Simulation summary

| formula | symmetry | case | theory | remark | volume [Å³/atom] | observed |
|---|---|---|---|---|---|---|
| CaZrN2 | R-3m | - | SevenNet-0 (machine-learned potential) | - | 14 | - |
| tetragonal Ti₃Co₂Cu₂ | I4/mmm, tetragonal | P = 3 GPa | r2SCAN | - | 13 | - |
| hexagonal Ni₃Sn | - | uniaxial [112̄0] strain of +3% | r2SCAN | - | 13 | unstrained Ni3Sn (P63/mmc): volume 12.89 Å³/atom (diffraction) |
| orthorhombic W₂Nb₃Ni | Pmmm, orthorhombic | - | PET-OMat-S (machine-learned potential) | - | 17 | - |
| trigonal Pt₂NiSi₂ | P3m1, trigonal | - | PET-OMat-S (machine-learned potential) | - | 16 | - |
| monoclinic BaCa₅O₆ | C2/m, monoclinic | - | SevenNet-l3i5 (machine-learned potential) | - | 16 | - |
| orthorhombic Co₄PtNi | Pmm2, orthorhombic | - | HSE12 | doubtful: the cell isn't fully relaxed | 13 | - |
| monoclinic C₃₁H₁₉N₃ | Cc, monoclinic | biaxially strained by -0.5% in the (001) plane | PET-OMAD-S+D3(BJ) (machine-learned potential) | - | 10 | unstrained C31H19N3 (Cc): volume 10.31 Å³/atom (102 K, diffraction) |
| Na2ZrSeO6 | R-3 | - | HSE06 | - | 11 | - |
| tetragonal TiRh | - | biaxially strained by +2% in the (001) plane | r2SCAN | - | 15 | unstrained TiRh (P4/mmm): volume 14.95 Å³/atom (diffraction) |
| monoclinic Ta₂Pt₂SiGe | Pm, monoclinic | - | r2SCAN | - | 16 | - |
| ZrCr6Ge6 | P6/mmm | -2.25% uniaxial strain along [0001] | PBEsol | - | 13 | - |